DFT (r2SCAN) predicts that Zn3In2O6 (space group R3m) (-1.5% biaxial strain in the (0001) plane) (remark: without LO-TO splitting) has a highest-frequency Γ mode without LO–TO splitting of 763 1/cm. rev-vdW-DF2 gives 1T-TaSe2 (-0.8% uniaxial strain parallel to [11-20]) (remark: without LO-TO splitting) a highest-frequency Γ mode without LO–TO splitting of 261 1/cm. PET-MAD-S 1.6 (machine-learned potential) predicts that cubic ScTaMo4 (space group F-43m) (remark: without LO-TO splitting) has a highest-frequency Γ mode without LO–TO splitting of 381 1/cm. DFT (r2SCAN) gives orthorhombic CsAuZnTe2 (space group Cmme) (remark: without LO-TO splitting) a highest-frequency Γ mode without LO–TO splitting of 190 1/cm. DFT (PBEsol) gives tetragonal ZrNbAs (space group I4/mmm) (constrained to the ZrNbSb lattice) (remark: without LO-TO splitting) a highest-frequency Γ mode without LO–TO splitting of 222 1/cm. DFT (r2SCAN) gives hexagonal ordered TlAgSe0.5Te0.5 (space group P-6m2) (remark: without LO-TO splitting) a highest-frequency Γ mode without LO–TO splitting of 159 1/cm. DFT (r2SCAN) predicts that rhombohedral Mn2Ge3S2Se3 (space group R3m) (at 0.5 GPa) (remark: without LO-TO splitting) has a highest-frequency Γ mode without LO–TO splitting of 255 1/cm. DFT (PBEsol) predicts that tetragonal Ti2Ag (space group I4/mmm) (remark: without LO-TO splitting) has a highest-frequency Γ mode without LO–TO splitting of 297 1/cm. SOGGA gives tetragonal ZnHg2Te3 (space group I-4m2) (remark: without LO-TO splitting) a highest-frequency Γ mode without LO–TO splitting of 174 1/cm. DFT (r2SCAN) gives zinc-blende CdS (space group F-43m) (+0.5% (110) biaxial strain) (remark: without LO-TO splitting) a highest-frequency Γ mode without LO–TO splitting of 228 1/cm. Experimentally, CdS (F-43m) has a highest zone-centre phonon of 246 cm⁻¹ (film, 4.1 nm, 100 K, in situ resonant Raman). DFT (PBEsol) gives trigonal ordered GaAs0.5Sb0.5 (space group P3m1) (at 2 GPa) (remark: without LO-TO splitting) a highest-frequency Γ mode without LO–TO splitting of 263 1/cm. GAM predicts that monoclinic ordered Hg0.75Zn0.25Te (space group Pm) (remark: without LO-TO splitting) has a highest-frequency Γ mode without LO–TO splitting of 137 1/cm. DFT (r2SCAN) gives Ti8PbGe3 (space group Imm2) (at 2.5 GPa) (remark: without LO-TO splitting) a highest-frequency Γ mode without LO–TO splitting of 319 1/cm. DFT (PBEsol) gives cubic NbCo2Ti (space group Fm-3m) (remark: without LO-TO splitting) a highest-frequency Γ mode without LO–TO splitting of 252 1/cm. PET-OMat-S (machine-learned potential) gives tetragonal AgAl4Si (space group P4/mmm) (remark: without LO-TO splitting) a highest-frequency Γ mode without LO–TO splitting of 316 1/cm. hybrid DFT (HSE06) gives TiSi2-type TiGe2 (-1.5% uniaxial strain parallel to [001]) (remark: without LO-TO splitting) a highest-frequency Γ mode without LO–TO splitting of 339 1/cm. MEAM (force field) predicts that monoclinic V4Ni (space group C2/m) (-3% (001) biaxial strain) (remark: without LO-TO splitting) has a highest-frequency Γ mode without LO–TO splitting of 347 1/cm. WC gives hexagonal AuF3 (space group P6_322) (remark: without LO-TO splitting) a highest-frequency Γ mode without LO–TO splitting of 488 1/cm. DFT (PBEsol) predicts that rhombohedral Li4RaSb2 (space group R-3m) (remark: without LO-TO splitting) has a highest-frequency Γ mode without LO–TO splitting of 364 1/cm. PET-OMAD-S (machine-learned potential) gives fluorite CdF2 (space group Fm-3m) (remark: without LO-TO splitting) a highest-frequency Γ mode without LO–TO splitting of 301 1/cm. Experiment gives it a highest zone-centre phonon of 315 cm⁻¹ (300 K, Raman scattering). DFT (PBEsol) gives chalcopyrite-type ZnSiP2 (at 10 GPa) (remark: without LO-TO splitting) a highest-frequency Γ mode without LO–TO splitting of 542 1/cm. As measured, ZnSiP2 (I-42d) at ambient pressure has a highest zone-centre phonon of 494 cm⁻¹ (optical phonon spectroscopy). DFT (PBEsol) gives monoclinic Ag2Na3H5 (space group C2/m) (remark: without LO-TO splitting) a highest-frequency Γ mode without LO–TO splitting of 1389 1/cm. hybrid DFT (HSE06) gives B2 NiAl (space group Pm-3m) (+3% [110]/[001] shear strain) (remark: without LO-TO splitting) a highest-frequency Γ mode without LO–TO splitting of 312 1/cm. DFT (PBEsol) gives rhombohedral ordered AlP0.8Sb0.2 (space group R3m) (remark: without LO-TO splitting) a highest-frequency Γ mode without LO–TO splitting of 443 1/cm. hybrid DFT (HSE06) predicts that cubic Tl3SO4F (space group P-43m) (remark: without LO-TO splitting) has a highest-frequency Γ mode without LO–TO splitting of 1055 1/cm. HSEsol predicts that MgAg2SnSe4 (space group I-42m) (+1% biaxial strain in the (100) plane) (remark: without LO-TO splitting) has a highest-frequency Γ mode without LO–TO splitting of 284 1/cm. rev-vdW-DF2 gives wurtzite InSb (space group P63mc) (+3.6% shear strain between [1-100] and [0001]) (remark: without LO-TO splitting) a highest-frequency Γ mode without LO–TO splitting of 169 1/cm. As measured, unstrained InSb (zincblende, F-43m) has a highest zone-centre phonon of 179.6 cm⁻¹ (300 K, polarized micro-Raman). PBEsol+D3 gives tetragonal RbLi2CuSe2 (space group I4mm) (remark: without LO-TO splitting) a highest-frequency Γ mode without LO–TO splitting of 369 1/cm. DFT (PBEsol) predicts that tetragonal Ag4CuAl5 (space group P4/mmm) (remark: without LO-TO splitting) has a highest-frequency Γ mode without LO–TO splitting of 253 1/cm. r2SCAN+D3(BJ) predicts that monoclinic InSiTe2S (space group C2) (at 1 GPa) (remark: without LO-TO splitting) has a highest-frequency Γ mode without LO–TO splitting of 535 1/cm. hybrid DFT (HSE06) predicts that EuGe2-type BaSi2 (ε_biax = +1.5% in the (10-10) plane, all other strains zero) (remark: without LO-TO splitting) has a highest-frequency Γ mode without LO–TO splitting of 401 1/cm. Experimentally, BaSi2 (orthorhombic, Pnma) has a highest zone-centre phonon of 486 cm⁻¹ (film, Raman microscopy). DFT (PBEsol) predicts that trigonal Os3As2 (space group P-3m1) (+4.5% [0001]/[11-20] shear strain) (remark: without LO-TO splitting) has a highest-frequency Γ mode without LO–TO splitting of 283 1/cm.